Q: What does r2SCAN give for Al2AgNi6 in Fmmm, no. 69 (using the Pd6AgAl2 cell parameters)?
A: The calculated band gap is 0.00 eV.

Q: What does revPBE0 give for orthorhombic divanadium pentoxide in Pmmn, no. 59 (strained +2.25% in shear between [010] and [001])?
A: The calculated band gap is 4.02 eV.
Experimentally, unstrained V2O5 (layered bulk V2O5, Pmmn) has an optical gap of 2.35 eV (optical measurement from earlier literature).

Q: What does HSE06+D3(BJ) give for Al2B4N3As3 in Amm2, no. 38 (using the Ga2B4N3As3 cell parameters)?
A: The calculated band gap is 0.92 eV.

Q: What does HSE06+D3(BJ) give for Pt4SnS4Se6 in P3m1, no. 156?
A: The calculated band gap is 0.20 eV.

Task: estimate the HSE06 result for Pd2Ge in P6_3/mmc, no. 194 (using the Pd2Sn cell parameters).
Answer: calculated band gap 0.00 eV

Task: estimate the HSE06 result for V4MgCaO10 in Amm2, no. 38.
Answer: calculated band gap 3.33 eV

Task: estimate the DD-r²SCANH result for barium hexafluoronickelate(IV) (BaNiF6) in R-3m, no. 166 (+4.5% equibiaxial strain in (0001), other strain components zero).
Answer: calculated band gap 6.27 eV

Task: estimate the HSE06+D3 result for As2S2Se in R3m, no. 160 ((0001) in-plane biaxial strain of -0.5%).
Answer: calculated band gap 1.25 eV
Experimentally, unstrained As2S2Se (amorphous) has an optical gap of 2.1 eV.

Task: estimate the HSE06 result for RhSbTe in Pmn2_1, no. 31.
Answer: calculated band gap 0.00 eV

Task: estimate the r²SCAN+SOC result for CdUO4 in R-3m, no. 166 ((0001) in-plane biaxial strain of +1.5%).
Answer: calculated band gap 2.06 eV

Task: estimate the r2SCAN result for Nb4Ta3C2N5 in R3m, no. 160.
Answer: calculated band gap 0.00 eV

Q: What does HSE06 give for CdZn2Mg3S3Se3 in Cm, no. 8?
A: The calculated band gap is 2.81 eV.

Task: estimate the HSE06 result for Zr2TiC2 in Immm, no. 71.
Answer: calculated band gap 0.00 eV

Task: estimate the B3LYP result for Sc2InGaO6 in R-3 (R-3 order with 67% unlike pairs).
Answer: calculated band gap 5.38 eV

Q: What does r2SCAN give for AuS2Cl in C222_1, no. 20 ([100] axis strained uniaxially by +1%)?
A: The calculated band gap is 1.22 eV.

Task: estimate the SG4 result for CdBiAsO5 in P-1 (-3% biaxial strain in the (001) plane).
Answer: calculated band gap 3.02 eV